Calculated properties

Crystal, Symmetry, System, observed, Functional, Result
europium orthoborate, "P2₁/c, No. 14", -, -, DFT (r2SCAN), magnetic moment per atom 1.20 μB/atom
lithium perrhenate, "Cmcm, No. 63", -, LiReO4 (P-1): volume = 14.47 Å³/atom (diffraction), hybrid DFT (HSE06), volume per atom 14.2 Å³ per atom
Br6 Mg1 Pd1, "P-31c, No. 163", -, -, DFT (r2SCAN), formation energy -0.84 eV/atom
orthorhombic bismuth fluoride, -, -, "BiF3 (Fm-3m): volume = 12.10 Å³/atom (295 K, diffraction)", DFT (r2SCAN), volume per atom 13.9 Å³ per atom
AlF3, Pmmn, -, -, DFT (r2SCAN), shear modulus 48 GPa; modulus of elasticity 104 GPa
ordered CuIn₀.₅Ga₀.₅Pb₂, "Ima2, No. 46", -, -, DFT (r2SCAN), shear modulus 13 GPa; modulus of elasticity 35 GPa
Cl2 Cs2 K2 Pd1 Te2, "Pbam, No. 55", -, -, r²SCAN+rVV10, shear modulus 11 GPa; modulus of elasticity 29 GPa
Be4GeN4, P42/nmc, -, -, DFT (r2SCAN), formation energy -0.95 eV/atom
ordered KGe₀.₅Si₀.₅S₂, "Pmn2₁, No. 31", -, -, hybrid DFT (HSE06), magnetic moment per atom 0.00 μB/atom
CsSi3P2, C2/m, -, -, r²SCAN+rVV10, volume per atom 24.3 Å³ per atom
ordered NaGa₀.₅Al₀.₅O₂, "I-4, No. 82", -, -, hybrid DFT (HSE06), calculated minimum direct energy gap 5.42 eV; calculated band gap with SOC 5.28 eV
Ca3 Cd1 S4 (310) surface, "Pm-3m, No. 221", -, -, DFT (r2SCAN), surface energy 0.64 J m-2
Cu2 Ge1 O3, "Cc, No. 9", -, -, DFT (r2SCAN), volume per atom 12.4 Å³ per atom
Ca13 K1 Sb7, "P4/nmm, No. 129", -, -, r²SCAN+rVV10, formation energy -1.02 eV/atom
Hf5 Mg6 N12 Sc1, "P2/m, No. 10", -, -, DFT (LDA), formation energy -1.70 eV/atom
Cu1 Li1 Nd3 O28 S4 Te4 Ti1, "P1, No. 1", -, -, r²SCAN+U, volume per atom 13.8 Å³ per atom
molybdenum digermanide, "P6₂22, No. 180", -, -, DFT (r2SCAN), shear modulus 117 GPa; modulus of elasticity 288 GPa
C5 Hf3 Sc1 Ta1, "R-3m, No. 166", dilute O solute, -, DFT (r2SCAN), C-site substitutional solution enthalpy of O -8.81 eV; enthalpy of solution of O substituting for C at the solubility limit -2.14 eV; change in supercell volume on replacing one carbon atom with oxygen -3.5 Å³
N1 O3 Ta1 Ti3, "Pmm2, No. 25", -, -, DFT (r2SCAN), formation energy -2.43 eV/atom
Sc2Hf2B7H, R-3m, -, -, DFT (r2SCAN), volume per atom 9.8 Å³ per atom
dimanganese boride, "P4/nmm, No. 129", -, "Mn2B (phase not stated): band gap = 0 eV (a metal, no gap)", DFT (r2SCAN), calculated bandgap energy 0.00 eV
NaMn4CoBi4, C2/m, -, -, DFT (r2SCAN), "largest atom-resolved magnetic moment 4.01 μ_B; saturation magnetic polarisation Js 0.87 T; modulus of the electron spin polarization P(EF) 9 %; lowest energy among non-FM spin configurations, referenced to FM 9 meV per magnetic atom"
Cu1 Nb2 Ni5 (100) surface, "P4/mmm, No. 123", no spin, -, DFT (r2SCAN), surface energy 2.58 J m-2
Ru8 Sn5 Ta3, "Cm, No. 8", -, -, DFT (r2SCAN), compression modulus 197 GPa
F9 O6 Rb5 Ti4, "P6₃/mmc, No. 194", -, -, the Bethe-Salpeter equation (on r²SCAN's bands), BSE binding energy of the lowest singlet exciton 1.413 eV; energy of the first bright exciton relative to the lowest singlet exciton 53 meV; E(first non-dark singlet) − E(S1) 53 meV; first bright exciton's total oscillator strength 4.56 per nm³; first bright exciton's oscillator strength in its most strongly absorbed polarisation 6.8 per nm³; exciton singlet–triplet splitting 80.2 meV
N9 Sc8 Th1, "I4/mmm, No. 139", -, -, DFT-PBEsol, shear modulus 136 GPa; modulus of elasticity 332 GPa
Cs4ZnSe3, P21/m, neutral Zn vacancy, -, DFT (r2SCAN), change in net spin moment caused by a single vacancy 0.00 μ_B
Ba2ZnMoO6, Fm-3m, -, -, hybrid DFT (HSE06), calculated minimum direct energy gap 3.68 eV
Al1 Li1 Mg1 P2, "Pna2₁, No. 33", -, -, DFT (r2SCAN), magnetic moment per atom 0.00 μB/atom
C9 Cs4 O6 Zr12, "P-3, No. 147", compare: mixture, -, DFT-PBEsol, PBEsol equilibrium volume 25.39 Å³ per atom; formation energy calculated with the PBEsol functional -1.536 eV/atom
Mo1 O6 Rb1 Sb1 (011) surface, "Ima2, No. 46", -, -, DFT (r2SCAN), surface energy 0.68 J m-2
Ag1 Rh1 S2, "R3m, No. 160", -, -, r²SCAN+rVV10, shear modulus 32 GPa; modulus of elasticity 87 GPa